With GGA-PBEsol, we obtain for a neutral N vacancy in ZrMoN2 (P-6m2) (36-atom cell, from the pure elements) a ΔEf of 3.16 eV.
With GGA-PBE, we obtain for Cd at the Al position in ordered In0.5Al0.5Sb (R3m) (1 out of 7) a theoretical maximum bandgap in the neighbourhood of the Fermi energy of 0.605 eV and a theoretical energy gap between occupied and unoccupied states of 0.000 eV.
Calculations on the (010) surface of MgSn2O3 (P21/m) (4.0 Å thin film) with GGA-PBEsol yield an E_vac − E_VBM of 4.80 eV.
With DFT-LDA, we obtain for the (11-20) surface of delafossite PdCoO2 (R-3m) (5.6 Å film) a workfunction of 5.15 eV. Measurements on PdCoO2 (R-3m) find a work function of 7.8 eV (single crystal, (0001) face, scanning tunnelling microscopy).
Calculations on the (110) surface of Li3Sb (Fm-3m) (11.5 Å film) with MACE-MPA-0 (machine-learned potential) yield a specific surface energy of 0.57 J m-2.
Calculations on the (100) surface of AlGaAs2 (P-4m2) (14.3 Å film) with GGA-PBE yield a conduction band minimum below the vacuum level of 4.25 eV.
With GGA-PBEsol, we obtain for O substituting for N (next to 3 Al and 3 Nb) in Nb2AlN3 (C2/m) (1 in 18) a lattice parameter along the a axis of 10.45 Å, a b-axis lattice constant of 2.917 Å, a length of lattice vector c of 8.544 Å, an average of the 6 shortest interatomic distances from the doping site of 2.187 Å and a relative variation of the volume per atom of 0.041 %.
Calculations on beta-Ge3N4 (P63/m) with PBEsol0 yield a theoretical maximum bandgap in the neighbourhood of the Fermi energy of 3.999 eV and a theoretical energy gap between occupied and unoccupied states of 3.999 eV.
With GGA-PBE, we obtain for the (100) surface of Ir3Rh (I4/mmm) (7.6 Å thin film) (remark: doubtful: it includes the strain energy of another functional's geometry) a specific surface energy of 2.80 J m-2.
With HSE06 hybrid DFT, we obtain for the (11-20) surface of Al2NP (P3m1) (5.2 Å thin film) a theoretical electronic band gap of 2.31 eV.
Calculations on the (11-20) surface of geikielite (MgTiO3) (7.6 Å thin film) with MACE-MPA-0 (machine-learned potential) yield a specific surface energy of 1.19 J m-2.
With PET-MAD-S 1.6 (machine-learned potential), we obtain for AlIn5PNAs3Sb (P1) a polycrystalline shear modulus in the Voigt-Reuss-Hill approximation of 29.97 GPa, a VRH Young's modulus of 77.79 GPa, a highest zone-center phonon frequency of the computed cell of 469.3 cm⁻¹, an enthalpy of mixing ΔH_mix from the P1 end members AlIn5P2As3Sb and AlIn5N2As3Sb of 8.568 meV/atom, a ν (Hill average) of 0.298 and a Vickers hardness predicted by an empirical model of 4.525 GPa.
With GGA-PBEsol, we obtain for ordered MgSn0.5Si0.5N2 (I-4) a B0 of 152 GPa.
With DFT-LDA, we obtain for Ge at the P position in zinc-blende BP (F-43m) (1 out of 27) (remark: doubtful: the moment doesn't fit the electron count, so bands are partly filled on this k-mesh) a total spin magnetic moment of the cell of 0.632 Bohr magnetons and a maximum local spin moment of 0.054 Bohr magnetons.
Calculations on ordered In0.5Al0.5As0.25Sb0.75 (Pm) with GGA-PBEsol yield a mass density of 4.987 g/cc, a mean nearest-neighbour distance of 2.636 Å, a lattice parameter along the a axis of 7.244 Å, a b-axis lattice constant of 4.383 Å, a length of lattice vector c of 7.592 Å and a cell angle beta (conventional cell) of 90.06 deg.
Calculations on a 2D form of ordered Hf0.5Ti0.5S2 (P2/m) (1-layer) with optB88-vdW yield a theoretical lowest direct bandgap of 0.431 eV.
Calculations on K2HgO2 (I4/mmm) with DFT-LDA (remark: doubtful: it includes the strain energy of another functional's geometry) yield a formation energy from the elements of -1.29 eV per atom.
With r2SCAN+D3(BJ), we obtain for ordered InSe0.75S0.25 (C2/m) a V/N of 28.9 Å3/atom.
Calculations on Lu2Co5RuB4 (Cmmm) with GGA-PBE (remark: doubtful: it includes the strain energy of another functional's geometry) yield a formation energy from the elements of -0.48 eV per atom.
Calculations on a 2D form of ordered W0.5Mo0.5Se2 (Pmma) (thickness of 2 layers) with optB88-vdW yield an electron effective mass of 0.69 m_e.
With revTPSS, we obtain for CsMgBr3 (R-3m) (remark: doubtful: it includes the strain energy of another functional's geometry) a formation energy from the elements of -1.80 eV per atom.
With r2SCAN meta-GGA, we obtain for CuAl4 (C2/m) a N(E) within ~0.2 eV of EF of 0.337 states/eV per atom.
Calculations on Y2Sc3N5 (Immm) with HSEsol yield a theoretical maximum bandgap in the neighbourhood of the Fermi energy of 0.916 eV and a theoretical energy gap between occupied and unoccupied states of 0.916 eV.
With r2SCAN meta-GGA, we obtain for D0a NbNi3 a N(E) within ~0.2 eV of EF of 0.617 states/eV per atom.